Calculated properties

HSE06 run on Ga3PAs2 in Imm2 finished: computed band gap = 1.53 eV
LDA run on SnGe(0001) in R-3m, H-passivated thin film, t = 14.3 Å finished: work function = 4.56 eV
PET-OMat-S (machine-learned potential) run on Ba2SnTiO6 in Fm-3m, Hf substituting for Sn, 1 in 4 finished: substitution energy = -5.93 eV
PET-MAD-S 1.6 (machine-learned potential) run on Zr2TaC2N(001) in I4/mmm, film 20.5 angstroms in thickness finished: surface energy = 1.87 J/m²
PBE run on HfTiGe2Si2(100) in C2, film 8.8 angstroms in thickness finished: mean distance to the nearest neighbour = 2.602 Å, distance between the film's outermost nuclei = 6.770 Å, shortest distance between two atoms = 2.570 Å
LDA run on Sn3GeO8 in Immm, Sb replacing Sn (Sb(Sn)) (site 1 of 2), 1 of 6 replaced (remark: doubtful: it includes the strain energy of another functional's geometry) finished: substitution energy = 1.56 eV
SCAN run on VInB2O6 in R-3 finished: largest spin moment on one atom = 1.848 μB
PBE+U run on dicopper oxide in Pn-3m, Mg replacing Cu (Mg(Cu)), with 25% magnesium finished: computed widest gap near the Fermi level = 0.658 eV, computed gap between filled and empty levels = 0.000 eV [experimental value: undoped Cu2O (cuprite, Pn-3m): band gap = 2.1 eV]
PBE run on TiZrC2 in P4/mmm finished: energy of formation = -0.82 eV per atom
PBE run on Pd in Fm-3m, (111) surface, 17.9 Å film finished: surface energy = 1.34 J/m² [experimental value: Pd (fcc, Fm-3m): mean surface energy = 2.1 J/m²]
HSE06 run on SnPbSeTe in P4/nmm, (100) surface, 8.8 Å film finished: electron affinity = 3.66 eV
PBE run on Ge3Si3N8 in Pm, neutral vacancy on the N sublattice (V(N)) (site 4 of 8), supercell size: 28 atoms finished: computed widest gap near the Fermi level = 1.692 eV, computed gap between filled and empty levels = 0.000 eV
SevenNet-l3i5 (machine-learned potential) run on fcc titanium finished: volume = 17.3 Å³ per atom [experimental value: Ti (P63/mmc): volume = 17.66 Å³/atom (diffraction)]
PBEsol run on Ta2WSi6 in C222, (001) surface, 6.6 Å film finished: density of states within about 0.2 eV of the Fermi level = 0.785 states/eV per atom
PBEsol run on HfTiN(010) in Cmmm, film 15.0 angstroms in thickness finished: mean distance to the nearest neighbour = 2.115 Å, distance between the film's outermost nuclei = 14.07 Å, shortest distance between two atoms = 2.069 Å
HSE06 run on Li2TaNbO6 in R3 finished: computed band gap = 4.96 eV
PBEsol run on NiCu(100) in C2/m, film 16.2 angstroms in thickness (remark: doubtful) finished: net moment = 0.09 μB per atom
r2SCAN run on ZrTi3O8 in C222, neutral O vacancy (site 1 of 3), 36-atom cell, from the pure elements (remark: doubtful: it includes the strain energy of another functional's geometry) finished: defect formation energy = 5.03 eV
PBEsol run on PtS2 in P-3m1, sheet, 2 layers finished: computed band gap = 0.73 eV [experimental value: PtS2 (1T layered, P-3m1): band gap = 1.03 eV (few layers, film, 3.8 nm, 77 K, STS)]
r2SCAN run on β-Li2SO4 in P21/c finished: mean distance from S to its 4 nearest neighbours = 1.480 Å
MACE-MPA-0 (machine-learned potential) run on WAlN2 in P3m1, (11-20) surface, 4.5 Å film finished: surface energy = 1.56 J/m²
r2SCAN run on HfZrTi4N6 in C2/m, neutral Hf antisite on the Ti site (Hf(Ti)) (site 1 of 2), supercell size: 24 atoms finished: mean outward shift of the defect site's first shell of neighbours = 0.034 Å, largest shift of a host atom = 0.049 Å
optB86b-vdW run on copper(II) oxide(101) in P42/mmc, film 10.1 angstroms in thickness finished: computed band gap = 0.00 eV
r2SCAN run on Ge3Si2C in Cm finished: density of states within about 0.4 eV of the Fermi level = 0.069 states/eV per atom